[HSE06@PBE] HfO2 (Pca21), (100) surface, 5.3 Å film: electron affinity = 2.62 eV [expt.: HfO2 (phase not stated): electron affinity 2.7 eV]
[GGA-PBEsol] Zr2TaNb5N5 (Pmm2), Sb substituting for Nb (site 4 of 5), 1 in 10: density of states within about 0.4 eV of the Fermi level = 0.519 states/eV per atom
[HSE06] SiCO4, (010) film, about 8 Å thick (on the ordered crystal's own axes), with Se for the outermost O: theoretical smallest direct gap = 3.689 eV
[WC] cubic diamond (C), F_C, sublattice concentration 1/32: net spin moment of the cell = 1 μB, largest spin moment on one atom = 0.109 μB
[GGA-PBE] tetragonal NiRuSi4 (P4/mmm): density of states within about 0.2 eV of the Fermi level = 0.355 states/eV per atom, shear modulus (Hill average) = 44.40 GPa, Young's modulus (Hill average) = 121.7 GPa, elastic constant C11 = 201.7 GPa, elastic constant C12 = 113.5 GPa, elastic constant C13 = 145.3 GPa
[GGA-PBEsol] rhombohedral Nb3CP2 (R32), O_i^{×}, supercell of 24 atoms: largest shift of a host atom = 0.657 Å
[r²SCAN] Nb2O5, V_O^{×} (site 4 of 5) in a sheet, supercell of 28 atoms (remark: doubtful): ionization potential = 5.11 eV
[HSE06@PBE] α-SnSe, two-dimensional (2D) nanosheet, 3L (remark: doubtful: the k-points may have missed a band edge, or a crossing of bands): electron affinity = 3.44 eV [expt.: SnSe (orthorhombic (GeS-type, Pnma)): electron affinity 4.03 eV ((100) face, photoemission plus optical absorption)]
[GGA-PBEsol] hexagonal Sr2BaCl6 (P-6) (remark: doubtful): hole mass (harmonic mean over directions) = 1.249 m_e
[GGA-PBEsol] body-centered cubic K, (1 1 0) slab, film thickness 11.1 Å: theoretical band gap = 0.00 eV [expt.: bulk K (Im-3m): band gap 0 eV (a metal, no gap)]
[r²SCAN] rhombohedral CoTiSb (R3m), Co_Sb^{×}, -2% biaxial epitaxial strain on (111) (ordered-phase indexing), 24-atom simulation cell: largest spin moment on one atom = 2.218 μB
[WC] cubic PtZrGe (F-43m), (1 1 0) slab, film thickness 4.3 Å (remark: doubtful: the gap is so narrow that the bands may be crossed or inverted): theoretical band gap = 0.13 eV
[GGA-PBEsol] monoclinic CrKO2 (C2/m): theoretical widest gap near the Fermi level = 1.608 eV, theoretical gap between filled and empty levels = 1.608 eV
[GGA-PBE] hexagonal VNb3N4 (P-6m2), (11-20) slab, film thickness 7.3 Å: work function = 4.06 eV
[PBE+D3(BJ)] WMoSe2Te2 (Pmn21), sheet, 2 layers: theoretical band gap = 0.00 eV
[GGA-PBEsol] C49 ZrSi2, (0 0 1) slab, film thickness 11.0 Å: surface energy = 1.71 J/m2
[LDA] hexagonal AlNi (P6/mmm), (10-11) slab, film thickness 4.8 Å: surface energy = 2.57 J/m2
[GGA-PBEsol] GaTe, neutral Ga vacancy in a sheet, 36-atom cell: height between the outermost atoms = 5.148 Å, mean outward shift of the defect site's first shell of neighbours = -0.653 Å, largest shift of a host atom = 1.609 Å
[PET-OMat-S (machine-learned potential)] SrLaBi (I4/mmm), (100) surface, 7.3 Å film: surface energy = 0.51 J/m2
[PET-OMat-S+D3(BJ) (machine-learned potential)] γ-InSe (R3m), Cl_Se (site 1 of 2), sublattice concentration 1/14: substitution energy = -0.40 eV
[r²SCAN] BiSb3Te6, sheet: ionization potential = 4.72 eV
[r²SCAN] orthorhombic PdBa2O3 (Immm), (1 0 0) slab, film thickness 3.9 Å: ionization potential = 1.70 eV
[GGA-PBEsol] ScAlN2 (Cm), (010) surface, 15.4 Å film: mean distance to the nearest neighbour = 1.920 Å, distance between the film's outermost nuclei = 13.93 Å, shortest distance between two atoms = 1.827 Å
[PET-OMat-S (machine-learned potential)] orthorhombic Ni3CoB2 (Fmm2): shear modulus (Hill average) = 101.0 GPa, Young's modulus (Hill average) = 267.9 GPa, Poisson's ratio (Hill average) = 0.326, longitudinal speed of sound in a polycrystal = 6.917 km/s, transverse speed of sound in a polycrystal = 3.515 km/s, elastic Debye temperature = 570.6 K
[GGA-PBE] orthorhombic ordered Zr0.5Ti0.5Si (Pmn21), (1 0 0) slab, film thickness 3.7 Å: surface energy = 1.88 J/m2
[GGA-PBE] NaSc3HgSb3As (R3m): shear modulus (Hill average) = 10.74 GPa, Young's modulus (Hill average) = 29.47 GPa, highest zone-centre vibration of the computed cell = 260.8 cm⁻¹, energy of mixing from NaSc3HgSb4 and NaSc3HgAs4 in the P-43m structure = 0.054 meV/atom
[GGA-PBE] tetragonal Al6TaTi (P4/mmm), Pb_Al (next to 8 Al and 4 Ta), sublattice concentration 1/24: lattice constant a = 3.880 Å, lattice constant c = 8.665 Å, mean distance from the doped site to its 12 nearest neighbours = 2.934 Å, change in volume per atom = 2.315 %
[r2SCAN+D3(BJ)] monoclinic ZrSSe (C2/m): theoretical smallest direct gap = 0.761 eV
[PBE0@PBE] orthorhombic CaH2, (0 1 0) slab, film thickness 5.3 Å: theoretical smallest direct gap = 4.829 eV
[r²SCAN] rhombohedral Al2Ru4NbTi (R-3m), (11-20) slab, film thickness 10.7 Å (remark: doubtful): density of states within about 0.2 eV of the Fermi level = 0.415 states/eV per atom
[GGA-PBEsol] hexagonal VAlC2 (P63mc), (10-10) slab, film thickness 5.7 Å: theoretical band gap = 0.40 eV
[GGA-PBEsol] α-GeTe (R3m), (11-20) slab, film thickness 6.2 Å: mean distance to the nearest neighbour = 2.672 Å, distance between the film's outermost nuclei = 4.038 Å, shortest distance between two atoms = 2.565 Å